Calculated properties

When AlFeMn₁₄ (No. 38) is calculated with DFT-PBEsol (remark: doubtful), the enthalpy of formation is -0.02 eV per atom.
When LuYO4 (Cm) is calculated with DFT-r2SCAN, the mean atomic volume is 12.6 Å³ per atom.
When Y2CoPdC (P4/mmm) is calculated with DFT-r2SCAN, the mean atomic volume is 17.6 Å³ per atom.
We ran MACE-MPA-0 (machine-learned potential) on Au₃Cu₂La₂ (No. 12) and found that its lowest zone-center optical phonon frequency (negative if imaginary) is 45.01 cm⁻¹.
We ran evGW0@r²SCAN on enargite-type copper selenophosphate (+2% uniaxial strain along [100]) (remark: doubtful: the result may owe much to the strain of another method's geometry) and found that its calculated Eg (direct) is 0.647 eV. In experiments on unstrained Cu3PSe4 (Pmn21), the band gap is 1.35 eV (optical band gap).
We ran SCAN on TaNa₃Se₄ (No. 121) (remark: doubtful: it includes the strain energy of another functional's geometry) and found that its enthalpy of formation is -1.09 eV per atom.
When carbon dioxide (No. 136) (at 2 GPa) is calculated with revTPSS, the conduction-band effective mass is 0.75 mₑ.
We ran DFT-PBEsol on Ga₆InAs₇ (No. 146) (remark: doubtful: the gap is so narrow that the bands may be inverted) and found that its harmonic mean of the directional hole effective masses is 0.047 mₑ.
We ran DFT-HSE06 on CaLu2O4 (Fd-3m) and found that its calculated Eg is 5.41 eV.
We ran r²SCAN+SOC on Sc6Ru3Au2 (Immm) and found that its calculated Eg is 0.00 eV.
We ran DFT-PBEsol on Ge5SSe2Te2 (R-3m) (at 2 GPa) and found that its mean atomic volume is 21.9 Å³ per atom.
We ran DFT-PBEsol on Al₄CuCo₂ (No. 12) and found that its magnetic moment per atom is 0.10 μB per atom.
When Ba2RuZnN (P4/mmm) is calculated with DFT-PBEsol, the enthalpy of formation is -0.29 eV per atom.
We ran DFT-PBEsol on CaTiIrAl (F-43m) (remark: doubtful) and found that its static dielectric constant κ is 45.7.
We ran rev-vdW-DF2 on PtSn₂S₃Se₃ (No. 156) (+1% uniaxial strain along [1-100]) and found that its mean atomic volume is 22.9 Å³ per atom.
When dimagnesium silicate (No. 164) (-1.5% uniaxial strain along [1-100]) is calculated with DFT-r2SCAN, the a is 5.868 angstrom, the unit cell dimension c is 4.782 angstrom, the mass density is 3.243 g/cc, the average nearest-neighbour interatomic distance is 1.762 angstrom, the smallest first-neighbour distance of oxygen is 1.616 angstrom and the maximum distance from O to its first-shell neighbors is 1.656 angstrom. Experiment gives unstrained Mg2SiO4 (forsterite, Pnma) a density of 3.22 g/cm³ (theoretical density).
We ran DFT-HSE06 on Y₂MgO₄ (No. 64) and found that its calculated Eg is 5.73 eV.
When PtSnNbTe₆ (No. 146) is calculated with HISS (remark: doubtful), the average DOS within approximately ±0.2 eV of the Fermi level is 0.350 states/eV per atom.
When rhombohedral B₁₃N₂ is calculated with DFT-r2SCAN, the a is 5.482 angstrom, the unit cell dimension c is 12.38 angstrom, the mass density is 2.605 g/cc and the average nearest-neighbour interatomic distance is 1.598 angstrom. Measurements on it find a = 5.458, c = 12.253 Å (polycrystal, X-ray diffraction) and a density of 2.666 g/cm³.
When AlMnLa₃S₇ (No. 173) (spins alternating (0001) planes) is calculated with DFT-r2SCAN, the a is 10.25 angstrom, the unit cell dimension c is 6.060 angstrom, the mass density is 4.356 g/cc and the average nearest-neighbour interatomic distance is 2.502 angstrom. Experimentally, AlMnLa3S7 (P63) has a = 10.224, c = 6.02 Å.
When Bi₄Te₃S₃ (No. 8) is calculated with DFT (LDA) (remark: doubtful: it includes the strain energy of another functional's geometry), the enthalpy of formation is -0.30 eV per atom.
We ran DFT-r2SCAN on Ga2AlN2P (Imm2) and found that its a is 3.396 angstrom, its unit cell dimension b is 10.14 angstrom, its unit cell dimension c is 4.792 angstrom, its mass density is 4.538 g/cc and its average nearest-neighbour interatomic distance is 1.989 angstrom.
We ran BEEF-vdW on AlGa₃PAs₃ (No. 156) and found that its enthalpy of formation is -0.38 eV per atom.
We ran AM05 on alpha-quartz germanium(IV) oxide (-3% uniaxial strain along [0001]) and found that its mean atomic volume is 13.4 Å³ per atom. When unstrained GeO2 (P3121) is measured, the volume is 13.54 Å³/atom (298 K, diffraction).
We ran PET-MAD-S 1.6 (machine-learned potential) on Ti₃WHfC₅ (No. 160) and found that its mean atomic volume is 10.7 Å³ per atom.
When Ga₄Al₂As₃Bi₃ (No. 156) is calculated with DFT-PBEsol, the elastic constant C44 is 23.61 GPa, the Poisson's ratio νH in the Hill approximation is 0.293, the longitudinal acoustic velocity (polycrystalline average) is 3.767 km/s, the S-wave velocity of the polycrystalline material is 2.039 km/s and the Debye temperature ΘD from the average sound velocity is 225.5 K.
We ran MEAM (force field) on PdCo (No. 166) and found that its mean atomic volume is 13.2 Å³ per atom.
We ran DFT-PBEsol on AlGa₃N₂As₂ (No. 6) and found that its average DOS within approximately ±0.2 eV of the Fermi level is 0.135 states/eV per atom.
We ran r²SCAN+rVV10 on hexagonal boron nitride (+1.5% uniaxial strain along [1-100]) and found that its mean atomic volume is 9.0 Å³ per atom. Measurements on unstrained BN (P63/mmc) find a volume of 9.04 Å³/atom (diffraction).
When high-pressure clinoenstatite (magnesium metasilicate) (No. 15) is calculated with DFT-r2SCAN, the median optical transition energy E_med is 13.69 eV.
When Cs2Cu2SnTe4 (C222) is calculated with DFT-HSE06, the calculated Eg is 0.85 eV.
We ran DFT-r2SCAN on Cu₄AgNi₅Sb₂ (No. 8) and found that its mass density is 9.585 g/cc, its average nearest-neighbour interatomic distance is 2.505 angstrom, its a is 14.02 angstrom, its unit cell dimension b is 4.268 angstrom, its unit cell dimension c is 5.682 angstrom and its angle between the a and c axes of the conventional cell is 113.7 deg.